Calculated properties

* BiInO3 (Pna21), +1.6% uniaxial strain along [010], other dimensions held: PBEsol (remark: doubtful) hole effective mass m$_h$* harmonically averaged over directions 3.021 mₑ
* tetragonal CdPb$_4$Se$_5$ (I4/mmm): TM CBM effective mass 0.22 mₑ
* hexagonal CdTe, (10$\bar{1}$0) biaxial strain, ε = -1.6%: GLLB-SC computed bandgap energy 1.39 eV; vs observed: CdTe (P63mc): band gap 1.47 eV (film, UV-Vis absorption)
* orthorhombic LaGaSbBi (C222$_1$): HSE06 (remark: doubtful: it includes the strain energy of another functional's geometry) ΔE$_f$ -0.78 eV per atom
* hexagonal Ti$_2$MgB$_6$ (P6/mmm): PET-OMat-S (machine-learned potential) volume 8.8 A^3/atom
* rhombohedral ordered Ge$_{2.5}$Si$_{0.5}$C$_2$ (R3m): rev-vdW-DF2 volume 13.9 A^3/atom
* monoclinic ordered Ge$_{1.5}$Si$_{1.5}$N$_4$ (C2): HSE06 computed lowest direct band-gap energy E$_{dir}$ 4.813 eV
* monoclinic C$_{14}$H$_8$S$_6$ (P2$_1$/c), under an applied pressure of 3 GPa: HSE06+D3(BJ) (remark: doubtful: the cell isn't fully relaxed) volume 11.0 A^3/atom; vs observed: C14H8S6 (P21/c) at ambient pressure: volume 13.42 Å³/atom (298 K, diffraction)
* orthorhombic IrCo$_3$Mo$_4$ (Pmm2), under an applied pressure of 4 GPa: r2SCAN distance from Mo to its farthest first-shell neighbor 2.737 Å, volume strain ε$_V$ -1.337 %
* trigonal AlInPSb (P3m1): BEEF-vdW volume 28.6 A^3/atom
* r-BN (R3m), +1.5% shear strain between [1-100] and [11-20]: AK13 computed bandgap energy 5.26 eV; vs observed: unstrained BN (3-layer polytype, R3m): optical gap 5.95 eV (8 K, micro-photoluminescence)
* rhombohedral CBrAs (R3m), (0001) biaxial strain, ε = -1%: rVV10 (remark: doubtful) CBM effective mass 0.95 mₑ
* trigonal Sn$_4$HfS$_7$Se$_3$ (P3m1): r2SCAN+rVV10 volume 23.8 A^3/atom
* monoclinic InSbSe$_3$ (Cc): LDA (remark: doubtful: it includes the strain energy of another functional's geometry) ΔE$_f$ -0.29 eV per atom
* Rb2MgZnF6 (Fm-3m): PET-MAD-S 1.6 (machine-learned potential) ΔE$_f$ -3.20 eV per atom
* MoFe3 (Pm-3m): MACE-MPA-0 (machine-learned potential) VRH shear modulus G 63.14 GPa, Hill Young's modulus E$_H$ 168.9 GPa, elastic stiffness c11 206.1 GPa, elastic stiffness c12 157.1 GPa, elastic stiffness c44 116.4 GPa, ν$_H$ 0.338
* C12H8AgN5O3 (C2): r2SCAN+D3(BJ) (remark: doubtful) CBM effective mass 2.52 mₑ
* orthorhombic LuGe (Cmcm), constrained to the YGe lattice: HSE06 incompressibility 66 GPa
* Hf2NbTe6 (C2/m): r2SCAN+D3(BJ) (remark: doubtful: it includes the strain energy of another functional's geometry) ΔE$_f$ -0.79 eV per atom
* AlB4NAs4 (R3m), at 5 GPa: r2SCAN (remark: doubtful) near-Fermi-level density of states (DOS, window half-width ≈ 0.2 eV) 0.091 states/eV per atom
* hexagonal Zn$_4$La$_3$Si$_2$ (P$\bar{6}$2m): PET-OMAD-S (machine-learned potential) elastic stiffness c44 52.96 GPa, ν$_H$ 0.285
* orthorhombic AlGa$_4$InAs$_6$ (Pmm2): PET-MAD-S 1.6 (machine-learned potential) (remark: without LO-TO splitting) highest Γ-point phonon frequency 380 cm-1
* hexagonal Ni$_2$Au$_3$Ba (P6/mmm): optB86b-vdW computed bandgap energy 0.00 eV
* Bi2RuFeO6 (P4/mmm): mTASK near-Fermi-level density of states (DOS, window half-width ≈ 0.2 eV) 0.211 states/eV per atom, near-E$_F$ spin polarization -77.21 %, maximum spin magnetic moment on a single atom 4.198 μB
* SnGeS3, sheet, +3% biaxial strain in its plane: SCAN conduction band minimum below the vacuum level 3.91 eV
* orthorhombic PtPd$_2$Y$_3$Li$_3$Si$_3$ (Imm2): AM05 (remark: doubtful) hole effective mass m$_h$* harmonically averaged over directions 0.274 mₑ
* orthorhombic ordered Si$_{0.5}$Ge$_{0.25}$Sn$_{0.25}$ (Pmm2), (001) biaxial strain, ε = +3%: GFN1-xTB (tight binding) (remark: without LO-TO splitting) highest Γ-point phonon frequency 432 cm-1
* hexagonal Pb$_3$Si$_3$N$_8$ (P$\bar{6}$): PBEsol VRH shear modulus G 51.14 GPa, Hill Young's modulus E$_H$ 131.1 GPa, elastic stiffness c11 163.9 GPa, elastic stiffness c12 76.57 GPa, elastic stiffness c13 35.60 GPa, elastic stiffness c33 287.1 GPa
* tetragonal InLa$_2$O$_2$ (I4/mmm), (001) biaxial strain, ε = +0.8%: r2SCAN+SOC volume 24.5 A^3/atom
* La2Zn5Al3 (P-4m2), at 3 GPa: PBEsol volume 18.7 A^3/atom
* monoclinic C$_{26}$H$_{16}$Se$_2$ (P2/c): r2SCAN+D3(BJ) ΔE$_f$ 0.01 eV per atom
* trigonal Mn$_2$GeBr$_6$ (P$\bar{3}$1m): LDA maximum spin magnetic moment on a single atom 4.218 μB, magnetocrystalline anisotropy energy E$_{MCA}$ (positive favors an easy axis) 0.011 meV atom⁻¹, MCA energy density (+ easy axis, − easy plane) 0.069 MJ/m³, orbital contribution to the magnetic moment of the most magnetic element 0.021 μB